Calculations on AlClH4Sr (space group No. 2) with PBEsol ΔSCF estimate, scaled to measurement yield an estimated energy of Ce³⁺'s lowest 4f-5d absorption of 3.15 eV. Calculations on BeCa2F6 (space group No. 15) with PBEsol ΔSCF, scaled to measurement yield an estimated energy of Ce³⁺'s lowest 4f-5d absorption of 4.37 eV. With PBEsol ΔSCF, scaled to measurement, we obtain for cubic yttrium hydride oxide (space group No. 216) an estimated energy of Ce³⁺'s lowest 4f-5d absorption of 2.46 eV. With PBEsol ΔSCF, scaled to measurement, we obtain for AlFO4Sr3 (space group No. 140) an estimated energy of Ce³⁺'s lowest 4f-5d absorption of 3.27 eV.